First-principles data

hexagonal Co2Ga2S5 (space group P63/mmc, no. 194); PET-OMat-S (machine-learned potential) (remark: doubtful: it includes the strain energy of another functional's geometry); formation energy: -0.5 eV atom⁻¹
hexagonal YSi2 (yttrium disilicide) (space group P6/mmm, no. 191); r2SCAN-L; electronic DOS in a window of about ±0.2 eV centered on the Fermi energy: 0.581 states/eV per atom; avg. Fermi velocity v_F: 7.005 10⁵ m/s
rhombohedral H4MnNP3S6 (space group R3, no. 146); PET-OMat-S (machine-learned potential); volume per atom: 18 Å³ per atom
C10H6B2F4N4 (space group C2/m), at 6 GPa; rMS-RPBEl; electron effective mass: 3.52 m_e
tetragonal As3FeLa2Rh4 (space group P-4m2, no. 115); DFT-PBEsol; polycrystalline transverse sound velocity: 2.601 km s⁻¹; elastic Debye temperature θ_D: 332.7 K
Sr4Hf3O10 (space group I4/mmm); DFT-r2SCAN; hole eff. mass (directional harmonic avg.): 1.366 m_e
Mg2N2S (space group C2/m); DFT-PBEsol; electronic DOS in a window of about ±0.4 eV centered on the Fermi energy: 0.381 states/eV per atom
Ti4MnAu3 (space group P4/mmm); DFT-PBEsol; electronic DOS in a window of about ±0.2 eV centered on the Fermi energy: 0.911 states/eV per atom; DOS spin polarization near E_F: -2.72 %; max. atomic spin moment m_s: 0.241 μB
Sc2H2FBr3 (space group P3m1), +6.75% shear strain between [11-20] and [0001]; evGW@r2SCAN; calculated E_gap: 5.8 eV
wurtzite GaAs (space group P63mc), -1.5% biaxial strain in the (11-20) plane; DFT-HSE06; volume per atom: 22 Å³ per atom [measured: unstrained GaAs (F-43m): volume 22.59 Å³/atom (diffraction)]
ZnZr4In5 (space group P4/mmm), on the lattice of MgZr4In5; HSEsol; calculated E_gap: 0.0 eV
orthorhombic PbSiY2 (space group Amm2, no. 38), lattice parameters set to Y2SiGe values; HSE12; calculated E_gap: 0.0 eV